Simulation summary

PbCO₃ (R3m) by r²SCAN => cell volume per atom 13 Å³ per atom [expt.: PbCO3 (Pnma): volume = 13.54 Å³/atom (diffraction)]
VP₂O₇ (P2₁) by r2SCAN+rVV10 => cell volume per atom 12 Å³ per atom [expt.: volume = 12.38 Å³/atom (diffraction)]
TcCsBr₃ (Pm-3m) by HSE06 => cell volume per atom 34 Å³ per atom
anti-Ruddlesden–Popper Ba₄As₂O by PBE => cell volume per atom 33 Å³ per atom
CsLi3TiS4 (R3m) by r2SCANh => cell volume per atom 27 Å³ per atom
CsSrAs (P4/nmm) by r²SCAN => cell volume per atom 42 Å³ per atom
TlLu₃B (Pm-3m) by r²SCAN => cell volume per atom 23 Å³ per atom
BaMn3O4 (Pmn21) by r2SCAN+U => cell volume per atom 15 Å³ per atom
CuPt-ordered In₂AsP by r2SCAN+rVV10 => cell volume per atom 27 Å³ per atom
Sr₂SiS₄ (I-42d) by PBE => cell volume per atom 30 Å³ per atom
V₃K₂O₈ (P4bm) by r2SCAN+U => cell volume per atom 16 Å³ per atom
RhNi₃MnLu (R3m) by r²SCAN => cell volume per atom 14 Å³ per atom
Au₂Gd (Imma) by r²SCAN => cell volume per atom 22 Å³ per atom
Bi₂MgSrCs₂ (Ibam) by r2SCAN+rVV10 => cell volume per atom 43 Å³ per atom
FeRb₃F₆ (Fm-3m) by r2SCAN+U => cell volume per atom 19 Å³ per atom
clinopyroxene FeNaGe₂O₆ by r2SCAN+U => cell volume per atom 12 Å³ per atom